DFT-PBE gives NbScH<sub>2</sub> in Pmmm a calculated bandgap of 0.0 eV.

DFT-PBE gives ScNbS2Se2 in P3m1 a calculated bandgap of 0.0 eV.

PBE0+D3(BJ)-ATM predicts that SnGe3C4 in Pm has a calculated bandgap of 1.3 eV.

DFT-HSE06 gives VTiNb<sub>2</sub>O<sub>8</sub> in Cm ((001) biaxial strain, ε<sub>∥</sub> = -2.4%, ε<sub>⊥</sub> = 0) a calculated bandgap of 0.0 eV.

AM05 predicts that a sheet of GeSe (+1.5% biaxial strain in its plane) has a calculated bandgap of 1.3 eV.

HSEsol predicts that Al<sub>4</sub>GaAs<sub>4</sub>Sb in R3m (-2.4% (0001) biaxial strain) has a calculated bandgap of 0.9 eV.

rSCAN predicts that a sheet of MoSeTe (+0.75% biaxial strain in its plane) has a calculated bandgap of 0.2 eV.

DFT-PBE predicts that NbTi<sub>3</sub>N<sub>4</sub> in Cmmm has a calculated bandgap of 0.0 eV.

PBE+D4 gives a two-dimensional structure of ordered AlSe<sub>0.5</sub>S<sub>0.5</sub> a calculated bandgap of 2.0 eV.

DFT (LDA) gives a two-dimensional structure of ZrSe<sub>2</sub> (zirconium diselenide) a calculated bandgap of 0.7 eV.

HSE06@PBE gives PbZrBa<sub>2</sub>O<sub>6</sub> in P4/mmm a calculated bandgap of 1.6 eV.

DFT-HSE06 gives YIn<sub>2</sub>ScN<sub>4</sub> in P3m1 (-3% (11-20) biaxial strain) a calculated bandgap of 1.7 eV.

GLLB-SC gives vacancy-ordered double perovskite rubidium hexabromostannate (-0.75% (001) biaxial strain) a calculated bandgap of 2.7 eV.

mBJ predicts that HgCd2O3 in Cm has a calculated bandgap of 0.7 eV.

DFT-r2SCAN gives 33R-silicon carbide (-3% axial strain in the [11-20] direction) a calculated bandgap of 2.0 eV. In experiments on unstrained SiC (33R, R3m), the band gap is 3.0 eV (4.2 K).

DFT (LDA) predicts that LiScS2 in P3m1 (+1% biaxial strain in the (0001) plane) has a calculated bandgap of 0.8 eV.

DFT-HSE06 predicts that ScBN<sub>2</sub> in Pna2<sub>1</sub> has a calculated bandgap of 3.0 eV.

HSE06@PBE gives a two-dimensional structure of Tl<sub>4</sub>O<sub>3</sub> (biaxially strained in plane by -1%) a calculated bandgap of 1.5 eV.

DFT (LDA) gives ScAlN2 in P3m1 (on the lattice of GaAlN2) a calculated bandgap of 2.9 eV.

DFT-HSE06 predicts that GeTiO<sub>4</sub> in Cmmm has a calculated bandgap of 2.9 eV.

DFT-PBEsol predicts that PtMg<sub>2</sub> in P6<sub>2</sub>22 (constrained to the Mg<sub>2</sub>Ni lattice) has a calculated bandgap of 0.0 eV.

HSEsol predicts that Fe<sub>2</sub>SrGeO<sub>6</sub> in P4/mmm (at p = 2 GPa) has a calculated bandgap of 0.0 eV.

HSE06@PBE gives AlIn<sub>2</sub>As<sub>3</sub> in Pm a calculated bandgap of 1.0 eV.

GW (G₀W₀@PBE) predicts that t-zirconium dioxide has a calculated bandgap of 5.5 eV. In the lab, it shows a band gap of 5.8 eV (tetragonal).

DFT-r2SCAN predicts that RuTaCN in P4/mmm has a calculated bandgap of 0.0 eV.

DFT-PBEsol predicts that Ti<sub>2</sub>PSn in P6<sub>3</sub>/mmc has a calculated bandgap of 0.0 eV.

DFT-PBE predicts that ordered In<sub>0.5</sub>Ga<sub>0.5</sub>Te in I4/mcm (optimized at 4 GPa from an initial P4/ncc cell) has a calculated bandgap of 0.0 eV.

LDA (VWN) predicts that 1T-HfSe2 in P-3m1 (-1.6% biaxial strain in the (0001) plane) has a calculated bandgap of 0.0 eV. As measured, unstrained HfSe2 (1T octahedral layered, P-3m1) has a band gap of 1.13 eV.

HSE06@PBE gives ZrSn4S10 in P-3m1 (+1.6% biaxial strain in the (0001) plane) a calculated bandgap of 1.8 eV.

DFT-PBEsol predicts that Zn6MoWN8 in Pm (+1% biaxial strain in the (010) plane) has a calculated bandgap of 2.2 eV.

HSEsol gives a two-dimensional structure of ZrHf<sub>2</sub>S<sub>6</sub> a calculated bandgap of 1.9 eV.

DFT-PBE predicts that ordered Sn<sub>0.75</sub>Si<sub>0.25</sub>O<sub>2</sub> in Cmmm (at p = 10 GPa) has a calculated bandgap of 1.6 eV.